Simulation summary

TiAl (P-6m2), -3% biaxial strain in the (0001) plane; DFT-PBE; calculated E_gap: 0.00 eV [measured: unstrained TiAl (P4/mmm): band gap = 0 eV (metallic, no gap)]